DFT results

We ran DFT-r2SCAN on BaTiSi3O9 (P-6c2) ((10-10)-plane biaxial strain: -0.5%) and found that its volume per atom is 13 A^3/atom. In experiments on unstrained BaTiSi3O9 (P-6c2), the volume is 13.31 Å³/atom (diffraction).
When zinc-blende BSb is calculated with PBE+D3(BJ), the volume per atom is 18 A^3/atom.
When BaSrZr2O6 (P4/mmm) (+0.8% uniaxial strain along [001]) is calculated with MACE-MPA-0+D3(BJ) (machine-learned potential), the volume per atom is 15 A^3/atom.
When HgZn2SeTe2 (P3m1) is calculated with DFT-PBEsol, the volume per atom is 28 A^3/atom.
When BiScO3 (P3m1) is calculated with DFT-PBEsol, the volume per atom is 13 A^3/atom. When BiScO3 (C2) is measured, the volume is 13.73 Å³/atom (diffraction).
We ran DFT (LDA) on Pb2TiSnO6 (Pmm2) and found that its volume per atom is 13 A^3/atom.
When TaV2MoO6 (R3) is calculated with CHGNet 0.3.0 (machine-learned potential) (remark: doubtful: it relaxed to a cell whose proportions differ from the given one's by over 8%), the volume per atom is 12 A^3/atom.
We ran SevenNet-l3i5 (machine-learned potential) on ScPb2TaO6 (Amm2) and found that its volume per atom is 14 A^3/atom.
We ran PBE+D3(BJ) on In2Cu (I4/mcm) (20 GPa) and found that its volume per atom is 16 A^3/atom.
We ran DFT-PBEsol on Sc3Al2N5 (R-3m) ((0001)-plane biaxial strain: -4.5%) and found that its volume per atom is 9 A^3/atom.
When stannite Cu2HgSnSe4 is calculated with DFT-PBEsol, the volume per atom is 24 A^3/atom. As measured, it has a volume of 24.25 Å³/atom (diffraction).
When B2 ScAl (Pm-3m) (+2.4% biaxial strain in the (001) plane) is calculated with PET-OMAD-S (machine-learned potential), the volume per atom is 19 A^3/atom.
When Au2GaAlS4 (I-4) (6 GPa) is calculated with PET-MAD-S 1.6+D3(BJ) (machine-learned potential), the volume per atom is 19 A^3/atom.
We ran EAM (force field) on Fe2Co3Ag3 (P4mm) (+1.2% [100] uniaxial strain) and found that its volume per atom is 14 A^3/atom.
When InB2As3 (P3m1) is calculated with DFT (LDA), the volume per atom is 17 A^3/atom.
We ran DFT-PBE on Co4HfZrGe4 (Cmmm) and found that its volume per atom is 15 A^3/atom.
When LaPdGa6 (P4/mmm) is calculated with DFT-PBE, the volume per atom is 20 A^3/atom.
We ran GFN1-xTB (tight binding) on α-Sn ((001)-plane biaxial strain: +1.5%) and found that its volume per atom is 35 A^3/atom. In the lab, unstrained Sn (Fd-3m) shows a volume of 34.19 Å³/atom (diffraction).
We ran DFT-PBEsol on MgZnSe2 (Cm) and found that its volume per atom is 24 A^3/atom.
We ran MACE-MPA-0+D3(BJ) (machine-learned potential) on BaSrBi4O12 (P2/m) and found that its volume per atom is 17 A^3/atom.
When K2InBO4 (F-43m) is calculated with r2SCAN+SOC, the volume per atom is 16 A^3/atom.
We ran SevenNet-l3i5 (machine-learned potential) on Al2PAs (R3m) ((0001)-plane biaxial strain: +1%) and found that its volume per atom is 22 A^3/atom.
We ran optB88-vdW on Cu2CdSnO4 (I4mm) and found that its volume per atom is 13 A^3/atom.
We ran rSCAN on Ba2AlTaO6 (P4/mmm) and found that its volume per atom is 13 A^3/atom.